* orthorhombic Ti2SiGe in Pmc21: PBEsol V/N 15.1 A^3/atom
* PtPdCo3 in Imm2: HSE06 computed electronic band gap 0.00 eV
* rhombohedral SiGe4 in R-3m: GFN1-xTB (tight binding) V/N 23.8 A^3/atom
* rhombohedral Sc2AsSb in R-3m: r²SCAN formation energy -1.35 eV atom⁻¹
* tetragonal NiAuSn in I4/mmm: OFR2 DOS near EF (about ±0.2 eV) 0.671 states/eV per atom
* MnHgCl2 in C2/m: HSE06 total magnetic moment per atom 0.00 μ_B/atom
* tetragonal Fe2PtB2 in P4/mbm: PBEsol V/N 9.5 A^3/atom
* rhombohedral CoNi in R-3m: SCAN (remark: doubtful: it includes the strain energy of another functional's geometry) formation energy 0.00 eV atom⁻¹
* tetragonal Ba7Sb3N2 in I4/mmm, at 3 GPa: PBEsol V/N 31.7 A^3/atom
* trigonal ScInSe2O8 in P-3m1: r²SCAN computed electronic band gap 3.14 eV
* monoclinic Mo2Re2SSe7 in Cm, -0.8% uniaxial strain along [001]: r2SCAN+D3(BJ) distance from S to its farthest first-shell neighbor 2.396 Å, average Poisson strain 0.211 %
* rhombohedral Y4SeS2 in R-3m: LDA elastic tensor component C33 136.9 GPa, elastic tensor component C44 45.66 GPa, Poisson's ratio νH in the Hill approximation 0.291
* monoclinic InSb3STe5 in Cm: HSE06 computed electronic band gap 0.59 eV
* monoclinic Na2Se5 in C2/m, +2.25% shear strain between [001] and [010]: MN15-L strong optical absorption onset E_onset at 10 μm⁻¹ 1.744 eV, reflectance at 589 nm 39.00 %, refractive index n (λ = 589 nm) 4.068, optical extinction coefficient at a wavelength of 589 nm 0.996, refractive index n (λ = 193 nm) 1.492, optical extinction coefficient at a wavelength of 193 nm 1.398
* tetragonal Ba3Ga2O6 in I4/mmm: SevenNet-l3i5+D3(BJ) (machine-learned potential) elastic tensor component C44 41.81 GPa, Poisson's ratio νH in the Hill approximation 0.301, polycrystalline longitudinal sound velocity 5.069 km s⁻¹, polycrystalline shear wave velocity 2.705 km s⁻¹, Debye temperature derived from elastic moduli 358.8 K
* beta′-MoO3, at 4.5 GPa: r²SCAN unit-cell edge length a 7.216 Å, lattice parameter b 7.235 Å, c-axis length 10.12 Å, density ρ 4.928 g/cm^3, average nearest-neighbor distance 1.756 Å, minimum distance from Mo to its nearest neighbors 1.736 Å [observed: MoO3 (P21/c): a = 7.425 Å (neutron powder diffraction, on the paper's own axes); MoO3 (Pnma) at ambient pressure: density 4.7 g/cm³ (given as relative density)]